formula, system, functional, calculated band-gap energy [eV], expt.
rock salt LiBr, -, HSE03, 5.97, optical gap 7.2 eV (lowest absorption peak)
alpha-YAl3, "(0001) biaxial strain, ε = -2.4%", LDA, 0.00, -